Mg4HfTiO8 [C2/m, #12] by DFT-PBEsol -> E_f -3.05 eV atom⁻¹
MnTe [Cmcm, #63], under uniaxial strain of -1% in the [010] direction by DFT-PBEsol (remark: doubtful: the cell may not be fully relaxed) -> V/N 20.7 Å³ per atom; vs experimental value: unstrained MnTe (P63/mmc): volume 25.08 Å³/atom (diffraction)
Na6Sn2S7 [C2/c, #15], -0.75% biaxial strain parallel to (100) by DFT-PBE -> V/N 25.6 Å³ per atom; vs experimental value: unstrained Na6Sn2S7 (C2/c): volume 24.72 Å³/atom (diffraction)
Sc4AlN5 [R-3m, #166], +1% biaxial strain parallel to (0001) by MACE-MPA-0+D3(BJ) (machine-learned potential) -> V/N 10.8 Å³ per atom